Calculated properties

According to PBE+D3(BJ), hafnium tantalum tin sulfide (HfTaSnS₆) (P3m1, No. 156) (under 1 GPa) has a volume of 20.3 Å³ per atom. According to MACE-MPA-0 (machine-learned potential), the Y-Mn-Bi compound YMnBi₂ (I4/mmm, No. 139) has a volume of 25.9 Å³ per atom. According to PET-OMAD-S (machine-learned potential), ScAlO3 (R32) has a volume of 10.0 Å³ per atom. In experiments on ScAlO3 (Pnma), the volume is 9.30 Å³/atom (293 K, diffraction). At the PET-MAD-S 1.6 (machine-learned potential) level, PdCoOS (R3m, No. 160) shows a volume of 12.6 Å³ per atom. At the DFT-PBEsol level, lanthanum iron aluminum oxide (La₂FeAlO₆) (R3̄, No. 148) (-1.5% isotropic strain within the (0001) plane) shows a volume of 10.6 Å³ per atom. At the rev-vdW-DF2 level, PbMgSSe (R3m, No. 160) shows a volume of 29.7 Å³ per atom. At the DFT-PBE level, the V-Pt-Pd-Al compound VPtPd₁₂Al₁₂ (R3̄, No. 148) shows a volume of 14.8 Å³ per atom. According to PET-OMat-S+D3(BJ) (machine-learned potential), CuGaSSe (Cc, No. 9) (under 8 GPa) has a volume of 18.3 Å³ per atom. At the DFT-PBE level, ordered AlAs₀.₇₅Sb₀.₂₅ (R3m, No. 160) (+1% isotropic strain within the (0001) plane) shows a volume of 25.5 Å³ per atom. At the PET-OMAD-S (machine-learned potential) level, hafnium niobium nitride (HfNb₂N₃) (P3̄m1, No. 164) (under 2.5 GPa) shows a volume of 10.7 Å³ per atom. According to MACE-MPA-0 (machine-learned potential), CaPd5 (P6/mmm) has a volume of 18.6 Å³ per atom. In experiments on it, the volume is 16.15 Å³/atom (diffraction). At the MACE-MPA-0 (machine-learned potential) level, strontium titanium tantalum oxide (Sr₂TiTaO₆) (I4/m, No. 87) shows a volume of 12.9 Å³ per atom. At the DFT (LDA) level, boron nitride (Fmm2, No. 42) (+3% isotropic strain within the (010) plane) shows a volume of 9.3 Å³ per atom. As measured, unstrained BN (F-43m) has a volume of 5.91 Å³/atom (diffraction). At the PBE+D3(BJ) level, the Au-Ag-In compound Au₃Ag₄In₅ (P3m1, No. 156) (-1% isotropic strain within the (0001) plane) shows a volume of 20.0 Å³ per atom. At the SevenNet-0 (machine-learned potential) level, ZrTiGeSi₃ (C2, No. 5) (-2% isotropic strain within the (001) plane) shows a volume of 15.4 Å³ per atom. According to DFT-PBE, niobium tungsten ruthenium oxide (Nb₂WRuO₈) (Pmmm, No. 47) has a volume of 11.6 Å³ per atom.